Computed values

When ordered AlP0.5As0.5 in No. 115 (constrained to the Ga2PAs lattice) is calculated with GW (G0W0@PBE), the calculated lowest direct bandgap is 2.088 eV.
We ran optB88-vdW on W3MoSe8 in Pmm2 (+1.5% uniaxial strain along [010]) and found that its calculated lowest direct bandgap is 1.084 eV.
When a 2D sheet of GeSe (germanium selenide) (uniaxially strained in-plane by -2%, normal to a shortest lattice vector) is calculated with HSE06, the calculated lowest direct bandgap is 1.166 eV.
We ran rev-vdW-DF2 on lead mercury sulfide (PbHgS2) in No. 160 and found that its calculated lowest direct bandgap is 0.872 eV.
We ran PBE+D4 on Ga7P4Sb3 in No. 8 (Cm configuration, 33% heteroatomic pairs) and found that its calculated lowest direct bandgap is 0.184 eV.
We ran GW (G0W0@PBE) on YNbO4 (yttrium niobate) in No. 115 and found that its calculated lowest direct bandgap is 3.241 eV. When YNbO4 (C2/c) is measured, the band gap is 4.4 eV (transmittance).
We ran LDA on lithium vanadium niobium oxide (Li2VNbO6) in No. 146 (constrained to the Li2TaNbO6 lattice) and found that its calculated lowest direct bandgap is 2.545 eV.
When Bi4GeTe7 in No. 164 ([1-100], [0001] shear strain component = +2.25%) is calculated with PBE0, the calculated lowest direct bandgap is 1.290 eV. In experiments on unstrained Bi4GeTe7 (P-3m1), the band gap is 0.21 eV (electrical resistivity).
When AlB5N6 in R32 (-1% biaxial strain in the (0001) plane) is calculated with LAK, the calculated lowest direct bandgap is 4.617 eV.
We ran PBEsol+D3 on ClPSi in No. 1 (+1.6% uniaxial deformation along [001]) and found that its calculated lowest direct bandgap is 0.839 eV.
We ran r2SCAN+D3(BJ) on wurtzite GaN in P63mc (+1% uniaxial strain along [0001]) and found that its calculated lowest direct bandgap is 2.429 eV. In experiments on unstrained GaN (P63mc), the band gap is 3.4 eV (bulk).
We ran HSE06@PBE on indium gallium aluminum nitride (In3Ga2Al3N8) in No. 156 (+2.4% uniaxial deformation along [11-20]) and found that its calculated lowest direct bandgap is 1.470 eV.